- TaNbSi2C4 (No. 156), (10-10)-plane biaxial strain: -3%: DFT (r2SCAN) unit-cell parameter c 10.74 Å, density ρ 6.663 g cm⁻³, average nearest-neighbor distance 1.919 Å, shortest Si–neighbor distance in the first coordination shell 1.873 Å, d_max from Si to its first coordination shell 1.944 Å, lattice strain perpendicular to the (10-10) planes 1.833 %
- In2Al3As2Sb3 (No. 160): DFT (r2SCAN) (remark: doubtful: two programs disagree under PBEsol) unit-cell parameter c 53.31 Å
- PbSH2 (No. 8): rVV10 (remark: doubtful) unit-cell parameter c 6.299 Å
- K2SrSnTe4 (I-42m), +1.5% uniaxial strain along [100]: DFT (r2SCAN) unit-cell parameter c 8.051 Å, density ρ 4.393 g cm⁻³, average nearest-neighbor distance 3.041 Å, shortest K–neighbor distance in the first coordination shell 3.539 Å, d_max from K to its first coordination shell 4.356 Å, average strain perpendicular to the loading direction -0.219 %
- Si2CGe (No. 115), -1.5% strain applied along the [100] axis: DFT (r2SCAN) unit-cell parameter c 9.989 Å, density ρ 3.909 g cm⁻³, average nearest-neighbor distance 2.101 Å, shortest Ge–neighbor distance in the first coordination shell 2.283 Å, d_max from Ge to its first coordination shell 2.302 Å, average strain perpendicular to the loading direction 0.336 %
- SnO2 (P21/c): hybrid DFT (HSE06) (remark: doubtful: two programs disagree under PBEsol) unit-cell parameter c 9.041 Å
- SiGe (No. 186), (10-10)-plane biaxial strain: +1%: hybrid DFT (HSE06) unit-cell parameter c 12.99 Å, density ρ 3.853 g cm⁻³, average nearest-neighbor distance 2.405 Å, shortest Ge–neighbor distance in the first coordination shell 2.405 Å, d_max from Ge to its first coordination shell 2.439 Å, lattice strain perpendicular to the (10-10) planes -0.422 %
- NbZn2Ga (No. 123), -2.25% strain applied along the [100] axis: DFT (r2SCAN) unit-cell parameter c 4.007 Å, density ρ 8.217 g cm⁻³, average nearest-neighbor distance 2.721 Å, shortest Ga–neighbor distance in the first coordination shell 2.721 Å, d_max from Ga to its first coordination shell 2.797 Å, average strain perpendicular to the loading direction 0.643 %
- LiIrBi2O6 (No. 146), (11-20)-plane biaxial strain: -3.6%: DFT (r2SCAN) unit-cell parameter c 13.44 Å, density ρ 9.815 g cm⁻³, average nearest-neighbor distance 2.036 Å, shortest O–neighbor distance in the first coordination shell 1.956 Å, d_max from O to its first coordination shell 2.054 Å, lattice strain perpendicular to the (11-20) planes 2.822 %
- TiNiGa (No. 189), (10-10)-plane biaxial strain: -1%: DFT (r2SCAN) unit-cell parameter c 3.087 Å, density ρ 7.249 g cm⁻³, average nearest-neighbor distance 2.470 Å, shortest Ga–neighbor distance in the first coordination shell 2.392 Å, d_max from Ga to its first coordination shell 2.481 Å, lattice strain perpendicular to the (10-10) planes 0.827 %; vs observed: unstrained TiNiGa (P-62m): a = 6.798, c = 3.167 Å (diffraction)
- Ba2SeH2 (No. 139), (100)-plane biaxial strain: -1%: hybrid DFT (HSE06) unit-cell parameter c 13.70 Å, density ρ 4.950 g cm⁻³, average nearest-neighbor distance 2.788 Å, shortest Ba–neighbor distance in the first coordination shell 2.615 Å, d_max from Ba to its first coordination shell 2.626 Å, lattice strain perpendicular to the (100) planes 0.392 %
- CuAu-I GaAlAs2, (100)-plane biaxial strain: -2.25%: DFT (r2SCAN) unit-cell parameter c 5.537 Å, density ρ 4.632 g cm⁻³, average nearest-neighbor distance 2.419 Å, shortest As–neighbor distance in the first coordination shell 2.416 Å, d_max from As to its first coordination shell 2.447 Å, lattice strain perpendicular to the (100) planes 1.389 %
- Lu2OSeF2 (No. 166), (11-20)-plane biaxial strain: +2%: DFT (r2SCAN) unit-cell parameter c 42.59 Å, density ρ 8.862 g cm⁻³, average nearest-neighbor distance 2.349 Å, shortest F–neighbor distance in the first coordination shell 2.218 Å, d_max from F to its first coordination shell 2.583 Å, lattice strain perpendicular to the (11-20) planes -1.709 %
- ilmenite CdSnO3 (R-3), -1.2% biaxial strain in the (10-10) plane: DFT (r2SCAN) unit-cell parameter c 14.84 Å, density ρ 7.223 g cm⁻³, average nearest-neighbor distance 2.077 Å, shortest Cd–neighbor distance in the first coordination shell 2.209 Å, d_max from Cd to its first coordination shell 2.479 Å, lattice strain perpendicular to the (10-10) planes 1.103 %; vs observed: unstrained CdSnO3 (ilmenite, R-3): a = 5.453, c = 14.96 Å (298 K); unstrained CdSnO3 (perovskite type, Pnma): density 7.615 g/cm³ (X-ray cell volume)
- B4N2PAs (R3m), +0.8% uniaxial strain along [11-20]: DFT (r2SCAN) unit-cell parameter c 28.99 Å, density ρ 3.963 g cm⁻³, average nearest-neighbor distance 1.707 Å, shortest As–neighbor distance in the first coordination shell 1.905 Å, d_max from As to its first coordination shell 2.054 Å, average strain perpendicular to the loading direction -0.183 %
- delafossite AgInO2 (R-3m), -1% uniaxial strain along [11-20]: hybrid DFT (HSE06) unit-cell parameter c 18.92 Å, density ρ 7.177 g cm⁻³, average nearest-neighbor distance 2.106 Å, shortest O–neighbor distance in the first coordination shell 2.083 Å, d_max from O to its first coordination shell 2.186 Å, average strain perpendicular to the loading direction 0.249 %; vs observed: unstrained AgInO2 (3-layer polytype, R-3m): a = 3.277, c = 18.887 Å (powder XRD)
- LaCoNiP2 (No. 119), (001)-plane biaxial strain: +2%: DFT (r2SCAN) (remark: doubtful: two programs disagree under PBEsol) unit-cell parameter c 10.83 Å, lattice strain perpendicular to the (001) planes -2.719 %
- rhombohedral aluminum carbide, -2.4% strain applied along the [11-20] axis: DFT (r2SCAN) unit-cell parameter c 24.98 Å, density ρ 3.030 g cm⁻³, average nearest-neighbor distance 1.952 Å, shortest Al–neighbor distance in the first coordination shell 1.914 Å, d_max from Al to its first coordination shell 2.199 Å, average strain perpendicular to the loading direction 0.517 %; vs observed: unstrained Al4C3 (9R, R-3m): a = 3.33, c = 24.89 Å (X-ray diffraction); unstrained Al4C3 (R-3m): density 2.99 g/cm³ (theoretical density)
- Nb3Au2 (No. 139), +3% strain applied along the [100] axis: DFT (r2SCAN) unit-cell parameter c 15.19 Å, density ρ 12.54 g cm⁻³, average nearest-neighbor distance 2.853 Å, shortest Au–neighbor distance in the first coordination shell 2.850 Å, d_max from Au to its first coordination shell 3.504 Å, average strain perpendicular to the loading direction -1.116 %; vs observed: unstrained Nb3Au2 (I4/mmm): a = 3.38, c = 15.18 Å (diffraction)
- Te2Se (No. 186), +1% strain applied along the [1-100] axis: HSE06+D3 unit-cell parameter c 12.62 Å, density ρ 6.173 g cm⁻³, average nearest-neighbor distance 2.869 Å, shortest Te–neighbor distance in the first coordination shell 2.816 Å, d_max from Te to its first coordination shell 2.983 Å, average strain perpendicular to the loading direction -0.289 %
- TiNBr (titanium nitride bromide) (No. 166), -1% strain applied along the [11-20] axis: r²SCAN+D3(BJ) unit-cell parameter c 28.45 Å, density ρ 4.908 g cm⁻³, average nearest-neighbor distance 2.249 Å, shortest Ti–neighbor distance in the first coordination shell 2.004 Å, d_max from Ti to its first coordination shell 2.018 Å, average strain perpendicular to the loading direction 0.298 %
- MgZn5Te6 (No. 156), (10-10)-plane biaxial strain: -0.8%: DFT (r2SCAN) unit-cell parameter c 21.30 Å, density ρ 5.308 g cm⁻³, average nearest-neighbor distance 2.645 Å, shortest Zn–neighbor distance in the first coordination shell 2.631 Å, d_max from Zn to its first coordination shell 2.663 Å, lattice strain perpendicular to the (10-10) planes 0.624 %
- ZnSiAs2 (zinc silicon arsenide) (No. 160), (11-20)-plane biaxial strain: +2%: DFT (r2SCAN) unit-cell parameter c 19.66 Å, density ρ 4.523 g cm⁻³, average nearest-neighbor distance 2.368 Å, shortest Si–neighbor distance in the first coordination shell 2.302 Å, d_max from Si to its first coordination shell 2.530 Å, lattice strain perpendicular to the (11-20) planes -1.437 %; vs observed: unstrained ZnSiAs2 (chalcopyrite, I-42d): density 4.7 g/cm³
- Ta4Si3GeS4 (No. 121): r²SCAN+rVV10 (remark: doubtful: two programs disagree under rVV10) unit-cell parameter c 15.58 Å
- IrRuNi2Si2 (P4mm): DFT (r2SCAN) (remark: doubtful: the cells may be in different spin or electronic states, so their differences needn't come from the stated change) unit-cell parameter c 6.010 Å, density ρ 10.56 g cm⁻³, average nearest-neighbor distance 2.335 Å
- FeAuF6 (R-3), +1.6% biaxial strain in the (10-10) plane: hybrid DFT (HSE06) unit-cell parameter c 14.13 Å, density ρ 5.088 g cm⁻³, average nearest-neighbor distance 1.946 Å, shortest Fe–neighbor distance in the first coordination shell 1.923 Å, d_max from Fe to its first coordination shell 1.927 Å, lattice strain perpendicular to the (10-10) planes -0.593 %
- AgSc2AsSe2 (No. 119), +3% strain applied along the [100] axis: DFT (r2SCAN) unit-cell parameter c 17.41 Å, density ρ 4.286 g cm⁻³, average nearest-neighbor distance 2.602 Å, shortest As–neighbor distance in the first coordination shell 2.637 Å, d_max from As to its first coordination shell 2.646 Å, average strain perpendicular to the loading direction -1.399 %
- wurtzite cadmium selenide (No. 186), (10-10)-plane biaxial strain: -1%: DFT (r2SCAN) unit-cell parameter c 7.007 Å, density ρ 5.554 g cm⁻³, average nearest-neighbor distance 2.647 Å, shortest Cd–neighbor distance in the first coordination shell 2.647 Å, d_max from Cd to its first coordination shell 2.652 Å, lattice strain perpendicular to the (10-10) planes 1.124 %; vs observed: unstrained CdSe (P63mc): density 5.74 g/cm³ (300 K); unstrained CdSe (wurtzite, P63mc): a = 4.298, c = 7.015 Å (298 K)
- h-boron nitride, -0.75% strain applied along the [1-100] axis: r²SCAN+rVV10 (remark: doubtful) unit-cell parameter c 6.526 Å; vs observed: unstrained BN (hexagonal (h-BN), P63/mmc): a = 2.504, c = 6.661 Å